{"compound": "Zn8S7Se", "space_group": "P3m1", "method": "DFT (PBE)", "mean atomic volume [Å3/atom]": 21}
{"compound": "ordered In0.75Ga0.25Se", "system": "nanosheet, +1% biaxial strain in its plane", "method": "DFT (PBEsol)", "remark": "doubtful", "hole conductivity effective mass (directional harmonic mean) [m0]": 4.960}
{"compound": "trigonal SnGe7Si4", "space_group": "No. 156", "system": "+3% biaxial strain in the (0001) plane, other dimensions held", "method": "DFT-LDA", "energy relative to the unstrained structure [meV per atom]": 22.18, "mean biaxial stress (tension positive) [GPa]": 5.074}
{"compound": "CdMnSe2", "space_group": "R3m", "method": "BLYP", "remark": "not the ground state", "net spin moment [μB per atom]": 1.2}
{"compound": "Ni2CoInSb", "space_group": "P3m1", "method": "MACE-MPA-0 (machine-learned potential)", "remark": "without LO-TO splitting", "top zone-centre optical mode [cm-1]": 271}
{"compound": "tetragonal Al2Cu", "space_group": "No. 139", "system": "at 3 GPa", "experiment": "Al2Cu (I4/mcm) at ambient pressure: volume 14.96 Å³/atom (diffraction)", "method": "SevenNet-l3i5 (machine-learned potential)", "mean atomic volume [Å3/atom]": 14}
{"compound": "fluorite-type PtAl2", "space_group": "Fm-3m", "system": "on the lattice of PtGa2", "method": "r2SCAN meta-GGA", "lowest ω_opt(Γ) (< 0 if imaginary) [cm-1]": 230.8}
{"compound": "monoclinic SnSi2O6", "space_group": "No. 5", "system": "+1.2% biaxial strain in the (010) plane", "method": "DFT (PBE)", "energy relative to the unstrained structure [meV per atom]": 0.914, "mean biaxial stress (tension positive) [GPa]": 1.029}